As measured, BaO (Fm-3m) has a longitudinal speed of sound of 4.528 km/s (rock salt, 296 K, adiabatic, Hill average of single-crystal constants, ultrasonic pulse), a transverse speed of sound of 2.43 km/s (rock salt, 298 K, adiabatic, Hill average of single-crystal constants, ultrasonic pulse) and a Debye temperature of 297 K (rock salt, 296 K, from elastic constants, Hill average of single-crystal constants). When rocksalt BaO is calculated with MACE-MPA-0 (machine-learned potential), the longitudinal wave velocity of the polycrystalline aggregate is 4.335 km s⁻¹, the transverse wave speed c_T in a polycrystalline solid is 2.424 km s⁻¹ and the Debye temperature from elastic wave velocities is 287.4 K.
When Al3Ga3As2PSb3 (P31m) is calculated with GGA-PBE, the longitudinal wave velocity of the polycrystalline aggregate is 4.807 km s⁻¹, the transverse wave speed c_T in a polycrystalline solid is 2.782 km s⁻¹ and the Debye temperature from elastic wave velocities is 309.8 K.
When ordered Sb2Se0.5S0.5Te2 (Pm) is calculated with GGA-PBE, the longitudinal wave velocity of the polycrystalline aggregate is 2.115 km s⁻¹, the transverse wave speed c_T in a polycrystalline solid is 1.253 km s⁻¹ and the Debye temperature from elastic wave velocities is 128.8 K.
In experiments on TiSrO3 (Pm-3m), the longitudinal speed of sound is 8.03 km/s (perovskite, isotropic aggregate), the transverse speed of sound is 4.77 km/s (perovskite, isotropic aggregate value) and the Debye temperature is 490 K. When cubic TiSrO3 (Pm-3m) is calculated with GGA-PBEsol, the longitudinal wave velocity of the polycrystalline aggregate is 8.156 km s⁻¹, the transverse wave speed c_T in a polycrystalline solid is 4.766 km s⁻¹ and the Debye temperature from elastic wave velocities is 690.1 K.
Experimentally, BN (F-43m) has a longitudinal speed of sound of 16000 m/s, or 16 km/s (zinc blende, orientational average, inelastic X-ray scattering), a transverse speed of sound of 11200 m/s (zinc blende, orientational average, inelastic X-ray scattering) and a Debye temperature of 1700 K (zincblende, derived from infrared spectrum, infrared spectroscopy). When zincblende BN is calculated with LDA, the longitudinal wave velocity of the polycrystalline aggregate is 16.15 km s⁻¹, the transverse wave speed c_T in a polycrystalline solid is 10.63 km s⁻¹ and the Debye temperature from elastic wave velocities is 1935 K.
Experimentally, AlN (P63mc) has a longitudinal speed of sound of 10500 m/s (ceramic) and a Debye temperature of 966 K (single crystal, from elastic constants, average of measured single-crystal elastic constants). Experimentally, AlN (wurtzite, P63mc) has a transverse speed of sound of 6333 m/s, or 6.333 km/s. When rocksalt AlN is calculated with LDA, the longitudinal wave velocity of the polycrystalline aggregate is 11.99 km s⁻¹, the transverse wave speed c_T in a polycrystalline solid is 7.738 km s⁻¹ and the Debye temperature from elastic wave velocities is 1259 K.
We ran GFN1-xTB (tight binding) on InGaAl8P10 (Pm) and found that its longitudinal wave velocity of the polycrystalline aggregate is 6.479 km s⁻¹, its transverse wave speed c_T in a polycrystalline solid is 3.451 km s⁻¹ and its Debye temperature from elastic wave velocities is 409.0 K.
When ordered AlAs0.25P0.75 (P-43m) is calculated with PET-MAD-S 1.6+D3(BJ) (machine-learned potential), the longitudinal wave velocity of the polycrystalline aggregate is 7.117 km s⁻¹, the transverse wave speed c_T in a polycrystalline solid is 4.068 km s⁻¹ and the Debye temperature from elastic wave velocities is 489.4 K.
When ordered Ga0.8Al0.2Sb0.4As0.6 (Cm) is calculated with MACE-MPA-0 (machine-learned potential), the longitudinal wave velocity of the polycrystalline aggregate is 4.323 km s⁻¹, the transverse wave speed c_T in a polycrystalline solid is 2.395 km s⁻¹ and the Debye temperature from elastic wave velocities is 268.5 K.
We ran GGA-PBEsol on ordered Mg0.25Cd0.5Zn0.25Te0.25Se0.75 (P1) and found that its longitudinal wave velocity of the polycrystalline aggregate is 3.767 km s⁻¹, its transverse wave speed c_T in a polycrystalline solid is 1.820 km s⁻¹ and its Debye temperature from elastic wave velocities is 201.7 K.
We ran PET-OMat-S (machine-learned potential) on ordered Sn0.6Si0.2Ge0.2 (Pm) and found that its longitudinal wave velocity of the polycrystalline aggregate is 4.002 km s⁻¹, its transverse wave speed c_T in a polycrystalline solid is 2.330 km s⁻¹ and its Debye temperature from elastic wave velocities is 246.4 K.
We ran GGA-PBEsol on ordered Na0.25Li0.75AlO2 (C2) and found that its longitudinal wave velocity of the polycrystalline aggregate is 7.590 km s⁻¹, its transverse wave speed c_T in a polycrystalline solid is 4.156 km s⁻¹ and its Debye temperature from elastic wave velocities is 619.0 K.